Compound & Symmetry & Functional & Remark & Formation energy from the elements [eV atom⁻¹] & observed \\
\hline
Cu$_3$SbS$_4$ & P$\bar{4}$3m, No. 215 & HSE & doubtful: it includes the strain energy of another functional's geometry & -0.29 & Cu3SbS4 (I-42m): formation enthalpy = -248 kJ/mol, or -0.321 eV/atom (powder, 298 K, EMF) \\
Al$_4$CuAg$_2$ & Imm2, No. 44 & HSE & doubtful: it includes the strain energy of another functional's geometry & -0.01 & - \\
In5SbP2S3 & Pmm2 & r²SCAN & - & -0.47 & - \\
B$_5$N$_4$P & I$\bar{4}$, No. 82 & HSE & - & -0.75 & - \\
TiSnPt2Se8 & Cm & mBEEF & doubtful: it includes the strain energy of another functional's geometry & -0.56 & - \\
BiHgBaRb & F$\bar{4}$3m, No. 216 & GGA-PBEsol & - & -0.59 & - \\
andalusite (Al$_2$SiO$_5$) & - & mBEEF & doubtful: it includes the strain energy of another functional's geometry & -3.26 & formation enthalpy = -617 kcal/mol, or -3.344 eV/atom (andalusite, 298 K) \\
Ga$_8$Au$_4$ReMn$_3$ & Fmm2, No. 42 & GGA-PBEsol & - & -0.08 & - \\